Computed values

crystal; symmetry; system; functional; result; lab value
TiAlSc₂O₆; R32; -; MACE-MPA-0 (machine-learned potential); compression modulus 148 GPa; -
K3MoI6; Fm-3m; -; PW91; magnetic moment per atom 0.30 μB per atom; -
2H-WSe₂; -; -1% (0001) biaxial strain; GFN1-xTB (tight binding); conduction-band effective mass 0.51 mₑ; -
MgF2; R-3m; -; PBE+D3(BJ); compression modulus 48 GPa; MgF2 (P42/mnm): bulk modulus 105.1 GPa (Brillouin scattering at room temperature)
Cd3ZnSe2Te2; P3m1; -3% uniaxial strain along [0001]; DFT-PBE; lowest zone-center optical phonon frequency (negative if imaginary) 21.88 cm^-1; -
MnNi₂Si; Fm3̄m; -; DFT-r2SCAN; theoretical energy gap 0.00 eV; -
VCuI₂F; P2/m; -; PET-OMat-S (machine-learned potential); cell volume per atom 25.2 Å3/atom; -
anatase-type SnO₂; -; -; rigid-ion Morse (force field); cell volume per atom 13.2 Å3/atom; SnO2 (P42/mnm): volume 11.91 Å³/atom (diffraction)